ReVMo₂S₈ (Imm2, orthorhombic), (010) biaxial strain, ε = +1.2% by r2SCAN+rVV10 => average electron effective mass 0.75 mₑ
C2Cl4N3P (Cmcm), +1% biaxial strain in the (001) plane, other dimensions held by HSE06+D3 (remark: doubtful) => average electron effective mass 4.88 mₑ
Hg2Mg5S4Se3 (R3m) by mBJ => average electron effective mass 0.30 mₑ
SrSi₄O₉ (P6̄c2, hexagonal) by r²SCAN => average electron effective mass 0.53 mₑ
Ba₅Sb₂OSe (P4/mmm, tetragonal) by r2SCAN+D4 => average electron effective mass 0.27 mₑ
SeO₂ (Pmc2₁, orthorhombic), (010) biaxial strain, ε = -1% by rev-vdW-DF2 (remark: doubtful: it relaxed to a cell whose proportions differ from the given one's by over 8%) => average electron effective mass 0.95 mₑ
PbSrBa (P4/nmm, tetragonal) by r²SCAN => average electron effective mass 0.12 mₑ
Mo₃Se₃S₂Te (Cm, monoclinic) by rev-vdW-DF2 => average electron effective mass 0.73 mₑ
C₁₀H₈BrN₃O₂ (P2₁/m, monoclinic), (001) biaxial strain, ε = -1% by HSE06+D3(BJ) (remark: doubtful) => average electron effective mass 7.85 mₑ
Al₆N₅As (R3, rhombohedral), +1% (0001) biaxial strain, out-of-plane dimension fixed by r²SCAN => average electron effective mass 0.26 mₑ
Nb₂O₅ (P1̄, triclinic) by HSE06+D3 => average electron effective mass 1.00 mₑ [experiment: Nb2O5 (phase not stated): electron mass 3 m_e (density-of-states)]
brookite TiO₂ (Pbca, orthorhombic), [100] axis strained by +1.5%, remaining dimensions unchanged by r²SCAN => average electron effective mass 1.38 mₑ [experiment: unstrained TiO2 (anatase, I41/amd): electron mass 1 m_e (single crystal)]
C₈H₁₈N₂Se₄ (C2/m, monoclinic) by HSE06+D3(BJ) => average electron effective mass 1.32 mₑ
Li₆PO₅I (F4̄3m, cubic) by DFT-LDA => average electron effective mass 0.53 mₑ
cubic CdSe (F4̄3m, cubic) by GLLB-SC => average electron effective mass 0.09 mₑ [experiment: CdSe (F-43m): electron mass 0.119 m_e (film, doped, 10.5 nm, 4.2 K, cyclotron resonance)]
Lu₆TeO₁₂ (R3̄, rhombohedral), in the unit cell of Bi₆TeO₁₂ by HLE16 => average electron effective mass 1.52 mₑ